Calculated properties

Compound & Space group & System & Method & Remark & Result & expt. \\
\hline
Co$_2$Au$_{10}$InSn$_3$ & Cm & ferromagnetic configuration & PBEsol & - & density of states within about 0.4 eV of the Fermi level 0.618 states/eV per atom; spin polarisation near the Fermi level -41.62 %; largest spin moment on one atom 1.290 μB & - \\
InGa$_6$P$_3$As$_4$ & R3m & +1% biaxial strain parallel to (0001) & PBEsol & - & electron effective mass 0.05 electron masses & - \\
Fe2PtNi9 & Cmmm & - & MACE-MPA-0 (machine-learned potential) & - & formation energy -0.07 eV per atom & - \\
ordered Ta$_{0.5}$Nb$_{0.5}$N & Pc & - & r²SCAN & - & formation energy -1.33 eV per atom & - \\
Sr$_2$TaO$_4$ & I4/mmm & - & PBEsol & - & density of states within about 0.2 eV of the Fermi level 0.347 states/eV per atom & - \\
BiS$_2$ & C2/m & - & GW (G₀W₀@r²SCAN) & - & calculated band gap 1.60 eV & optical gap 1.1 eV (at an unstated temperature, by UV-Vis-NIR spectroscopy) \\
LaAlF$_6$ & Fm$\bar{3}$m & +1% [110] uniaxial strain & PBEsol & - & energy relative to the unstrained cell 0.256 meV/atom; uniaxial stress, positive in tension 0.469 GPa & - \\
FePt$_3$Ni$_{12}$ & P4/mmm & - & PBEsol & - & volume 11.4 Å³ per atom & - \\
KUCuSe$_3$ & Cmcm & - & LDA & - & magnetic moment 0.33 μB per atom & - \\
BaTiRuO$_6$ & P$\bar{3}$1c & - & PBEsol & - & magnetic moment 0.22 μB per atom & - \\
Cs$_3$TaSe$_4$ & I$\bar{4}$2m & - & r²SCAN & - & formation energy -1.27 eV per atom & - \\
Co$_3$Ni$_2$ & P4/mmm & +1.5% biaxial strain parallel to (110) & HSE03 & - & calculated band gap 0.00 eV & - \\
Hf$_2$Nb$_2$CN & P3m1 & - & MACE-MPA-0 (machine-learned potential) & - & elastic constant C44 68.46 GPa; Poisson's ratio (Hill average) 0.305; longitudinal speed of sound in a polycrystal 5.491 km/s; transverse speed of sound in a polycrystal 2.907 km/s; elastic Debye temperature 392.4 K & - \\
ScZn$_5$ & P6/mmm & - & MACE-MPA-0 (machine-learned potential) & - & lowest optical phonon at the zone centre (negative if imaginary) 32.44 cm⁻¹ & - \\
ScBi$_4$Se$_7$ & P$\bar{3}$m1 & - & GFN1-xTB (tight binding) & - & volume 23.5 Å³ per atom & - \\
U2O2Te & I4/mmm & - & PBEsol & - & largest spin moment on one atom 2.038 μB & - \\
SeOCl$_2$ & P2$_1$/m & - & LDA & - & calculated smallest direct gap 3.360 eV & - \\
Pb2SnTiO6 & P4mm & - & LDA & - & calculated band gap 2.22 eV & - \\
CdSn$_3$O$_4$ & P4mm & - & LDA & - & electron effective mass 0.94 electron masses & - \\
C$_6$H$_2$B$_2$Cl$_2$Se$_4$ & P$\bar{1}$ & under 2 GPa & r²SCAN+D3(BJ) & doubtful & hole mass (harmonic mean over directions) 1.950 m_e & - \\
RbZnCO3F & P-6m2 & - & r²SCAN & doubtful & hole mass (harmonic mean over directions) 2.405 m_e & - \\
rutile TiO2 & P42/mnm & - & HSE03 & - & calculated smallest direct gap 3.079 eV & smallest direct gap 3.2 eV (rutile) \\
ordered In$_{0.5}$Ga$_{0.5}$N & Cmmm & - & r²SCAN & - & density of states within about 0.2 eV of the Fermi level 0.505 states/eV per atom & - \\
C$_{12}$H$_8$N$_2$Te$_4$ & P$\bar{1}$ & under 0.5 GPa & HSE06+D3(BJ) & doubtful: the cell isn't fully relaxed & calculated band gap 0.00 eV & - \\